Mo1 Re1 S8 V2 (space group Pmm2) by DFT-LDA -> density of states within about 0.4 eV of the Fermi level 0.309 states/eV per atom
Al2 Hf6 Pt1 (space group P-62m), Zn_Al defect, 1 in every 6 substituted by r2SCAN meta-GGA -> substitution energy 0.86 eV
LiLaPtSn (space group F-43m) by r2SCAN meta-GGA -> lattice constant a 6.947 Å
Bi2Sb4S4Te5 (space group Cm) by rVV10 -> volume 31.0 Å³ per atom
As2 Cu1 Mn2 O8 (space group P-1), H_i^{×} defect, cell size N_atoms = 26 by DFT-LDA -> largest spin moment on one atom 4.749 μB
AlB2-type VB2 (space group P6/mmm), Cl_B defect, 1 in every 16 substituted by PET-OMAD-S (machine-learned potential) -> substitution energy 8.16 eV
Mg5 O8 Zn3 (space group P3m1), Li_Mg defect (site 1 of 5), 1 in every 15 substituted by HSEsol -> computed widest gap near the Fermi level 3.006 eV, computed gap between filled and empty levels 0.203 eV, net spin moment of the cell 1 μB, largest spin moment on one atom 0.223 μB
Cu2 Hg1 I4 (space group P-42m), Br_I defect, 1 in every 16 substituted by B3PW91 (remark: doubtful) -> computed widest gap near the Fermi level 1.714 eV [experiment: Cu2 Hg1 I4 (I-42m): band gap = 1.96 eV (film, optical measurement)]
C2 La3 N3 Rh2 (space group I4/mmm) by r2SCAN meta-GGA -> density of states within about 0.4 eV of the Fermi level 0.265 states/eV per atom
F1 H2 K3 (space group Immm) by r2SCAN+rVV10 -> volume 20.5 Å³ per atom
Al2 Ga1 In1 P4 (space group P-4m2), Pb_Al defect (site 3 of 3), 1 in every 8 substituted by r2SCAN+rVV10+SOC -> computed widest gap near the Fermi level 0.770 eV, computed gap between filled and empty levels 0.000 eV
CaMgP (space group I4/mmm) by HSEsol -> computed gap between filled and empty levels 0.091 eV
Cd3 Pb1 Se4 (space group Cm) by DD-r2SCANH -> computed band gap 1.95 eV
Fe1 Pt1 Sb6 (space group C2/m), Co_Pt defect, 1 in every 4 substituted by r2SCAN meta-GGA -> net spin moment of the cell 0.998 μB, largest spin moment on one atom 1.461 μB
S1 Se1 Te2 Zr2 (space group Pm), two-dimensional structure, N = 4 layers by r2SCAN+rVV10+SOC -> work function 4.95 eV
Au (space group C2/m) by r2SCAN meta-GGA -> lattice constant a 5.004 Å, lattice constant b 2.896 Å, lattice constant c 7.468 Å
VO2 (space group Pbca) by GGA-PBEsol -> net magnetic moment 0.33 μB per atom
Pd5 Pt1(100) surface (space group C2/m), d_slab = 9.0 Å by GGA-PBEsol -> density of states within about 0.2 eV of the Fermi level 2.093 states/eV per atom
Lu4 O12 Zr3 (space group P-1), Zr_Lu^{×} defect (site 1 of 2), cell size N_atoms = 38 by rMS-RPBEl -> computed widest gap near the Fermi level 3.767 eV, computed gap between filled and empty levels 0.624 eV
Ga1 Rh2 Ta1(110) surface (space group P4/mmm), d_slab = 4.1 Å by vdW-DF2 -> computed band gap 0.00 eV
Cd5 Mg2 S8 Zn1 (space group Cm), H_i^{×} defect, 32-site supercell, all Δμ = 0 relative to the elemental phases by HSE06 hybrid DFT (remark: doubtful: it includes the strain energy of another functional's geometry) -> formation energy 2.47 eV
CsNaPH (space group P3m1), Ge substituting for P, 16.7% Ge by PBEsol+D3 -> net spin moment of the cell 1 μB, largest spin moment on one atom 0.141 μB
As3 In8 Sb5 (space group P-1), Te_Sb defect (site 3 of 3), 10% Te doping by DFT-LDA -> density of states within about 0.4 eV of the Fermi level 0.516 states/eV per atom
In2 N4 Sc1 Y1 (space group P4mm), Hg_In defect (site 1 of 2), 1 in every 8 substituted by GGA-PBEsol (remark: doubtful) -> net spin moment of the cell 0.186 μB, largest spin moment on one atom 0.027 μB
Ga1 In2 Se1 Te2(100) surface (space group I4mm), d_slab = 4.2 Å by DFT-LDA -> density of states within about 0.2 eV of the Fermi level 0.461 states/eV per atom
WIr8 (space group I4/mmm), (001) surface, 5.8 Å film by r2SCAN meta-GGA -> surface energy 3.45 J/m²
Mg6In2N (space group Fm-3m), (111) surface, 10.2 Å film by DFT-LDA -> density of states within about 0.2 eV of the Fermi level 0.447 states/eV per atom
As1 In1 Te1 Zn1 (space group R3m), Cl_Te defect, 1 in every 7 substituted by HSE06 hybrid DFT -> computed widest gap near the Fermi level 0.924 eV, computed gap between filled and empty levels 0.000 eV
Bi1 La1 Te1(100) surface (space group Pnma), d_slab = 4.0 Å by HSE12s -> work function 3.86 eV
Ti5CrSi2 (space group P-4m2) by MACE-MPA-0 (machine-learned potential) -> transverse speed of sound in a polycrystal 4.137 km/s, elastic Debye temperature 563.8 K
Au1 Cu1 Rb2 Te2, thin (100)-oriented layer, approximately 8 Å thick, indexed in the ordered unit cell, with K on the outermost Rb sites by PBEsol+SOC -> ionization potential 3.63 eV
Ba1 Se1 Te1(100) surface (space group Imm2), d_slab = 8.7 Å by HISS (remark: doubtful) -> work function 4.94 eV